Computed values

Within Tersoff (force field), gallium nitride (-0.5% uniaxial strain along [0001]) is found to have a volume per atom of 11.3 A^3/atom. Measurements on unstrained GaN (P63mc) find a volume of 11.52 Å³/atom (diffraction).